Calculated properties

| Crystal | Symmetry | System | Functional | Result | measured |
|---|---|---|---|---|---|
| palmierite-type K2Mo2O8Pb | - | - | revTPSS | calculated smallest direct gap 3.439 eV | - |
| Mg2Cd2ZnSe5 | Imm2 | - | r²SCAN0 | calculated smallest direct gap 3.346 eV; median energy of the optical transitions 7.583 eV | - |
| B4CCl6O | R3m | at a pressure of 1.5 GPa | rVV10 | calculated smallest direct gap 3.913 eV | - |
| orpiment (As2S3) | P21/c | - | LMBJ | calculated smallest direct gap 2.697 eV | As2S3 (phase not stated): smallest direct gap = 2.9 eV (single crystal, 10 K, strong direct-transition edge, optical absorption) |
| Al2Cu4GaInS8 | Amm2 | uniaxial ε_[100] = +2%, ε⊥ = 0 | PBE0-1/3 | calculated smallest direct gap 3.217 eV | - |
| Cd3Hg2Te6Zn | P3m1 | - | HSE06 | calculated smallest direct gap 0.766 eV | - |
| C2H6Hg2O6S2 | C2/c | at a pressure of 1.5 GPa | HSEsol+SOC | calculated smallest direct gap 4.295 eV; hole mass (harmonic mean over directions) 1.095 m_e | - |
| C2N4O4Se3 | C2/c | - | HSE06+D3 | calculated smallest direct gap 2.080 eV; hole mass (harmonic mean over directions) 4.086 m_e | - |
| In3GaS4 | Cm | - | PBEsol+D3(BJ) | calculated smallest direct gap 0.753 eV | - |
| Cl2NbSe2 | - | two-dimensional structure, uniaxial strain εyy = -1%, y in-plane and ⊥ shortest lattice vector | HLE17 | calculated smallest direct gap 1.450 eV | - |
| C10H4Cl4N2O2 | C2/c | at a pressure of 1.5 GPa | HSE06+D3(BJ) | calculated smallest direct gap 3.644 eV | - |
| gallium antimonate (GaSbO4) | C2/m | applied [010]–[001] shear of +2.25% | evGW@r²SCAN | calculated smallest direct gap 4.570 eV | - |
| B2CaF8 | P-3m1 | under biaxial strain of +1.6% in the (0001) plane, other dimensions fixed | rev-vdW-DF2 | calculated smallest direct gap 7.561 eV | - |
| AsBrSe | P63mc | - | GW (G0W0@LDA) | calculated smallest direct gap 1.692 eV | - |
| hafnium oxide (HfO2) | I41/amd | fixed AmO2 cell | PBEsol+SOC | calculated smallest direct gap 3.939 eV | unstrained HfO2 (monoclinic, P21/c): smallest direct gap = 5.61 eV (powder, 300 K, diffuse reflectance) |
| As4CdSi2Zn | I-4 | - | HSE06 | calculated smallest direct gap 1.708 eV | - |
| C16H4F6P2Se2 | P-1 | at a pressure of 6 GPa | HSE12 | calculated smallest direct gap 1.946 eV; hole mass (harmonic mean over directions) 1.245 m_e | - |
| NaGaHfTe4 | Cm | - | HSE06 | calculated smallest direct gap 0.868 eV | - |
| Ruddlesden–Popper O7Sr3Ti2 | I4/mmm | - | vdW-DF-cx | calculated smallest direct gap 2.240 eV | - |
| ruthenium tetroxide (RuO4) | C2/c | at a pressure of 2 GPa | HSE06+D3 | calculated smallest direct gap 3.778 eV | - |
| half-Heusler GeNiTi | F-43m | uniaxial ε_[111] = +2.4%, ε⊥ = 0 | HSE06 | calculated smallest direct gap 1.714 eV; hole mass (harmonic mean over directions) 0.714 m_e; energy relative to the unstrained cell 7.745 meV/atom; uniaxial stress, positive in tension 6.881 GPa | - |
| CaI2PbSe2Tl2 | R3m | fixed CaPbTl2Se2Br2 cell | HSE06 | calculated smallest direct gap 1.788 eV | - |
| AlIrLiV | F-43m | - | HSE06 | calculated smallest direct gap 1.189 eV; hole mass (harmonic mean over directions) 0.308 m_e | - |
| BeMg4Se3Te2 | Imm2 | - | PBEsol | calculated smallest direct gap 1.837 eV | - |
| Cd2Hg2S3Se | Pm | under biaxial strain of -2.25% in the (010) plane, other dimensions fixed | LDA | calculated smallest direct gap 0.399 eV | - |
| Pb3SSe3Zn | Amm2 | at a pressure of 0.5 GPa | GW (G0W0@HSE06) | calculated smallest direct gap 0.994 eV | - |
| HRhS2 | Pmn21 | under biaxial strain of -0.8% in the (010) plane | HSE06+D3 | calculated smallest direct gap 1.735 eV; energy relative to the unstrained cell 0.886 meV/atom; mean in-plane stress, positive in tension -1.618 GPa | - |
| BaO6SrZr2 | P4/mmm | - | HSE06@PBE | calculated smallest direct gap 5.171 eV | - |
| orthorhombic iron disilicide | - | under biaxial strain of -3% in the (100) plane | GLLB-SC | calculated smallest direct gap 1.252 eV | unstrained FeSi2 (β, Cmce): smallest direct gap = 0.87 eV (298 K, optical measurements) |
| S2Sb | C2/m | - | HSE06+D3(BJ) | calculated smallest direct gap 2.094 eV | - |
| Ag3AsO3 | R3c | - | HSE06 | calculated smallest direct gap 3.181 eV | - |
| GaIn3Se3Te | R3m | uniaxial ε_[11-20] = -2.4%, ε⊥ = 0 | HSE06+D3 | calculated smallest direct gap 0.853 eV; energy relative to the unstrained cell 3.985 meV/atom; uniaxial stress, positive in tension -2.438 GPa | - |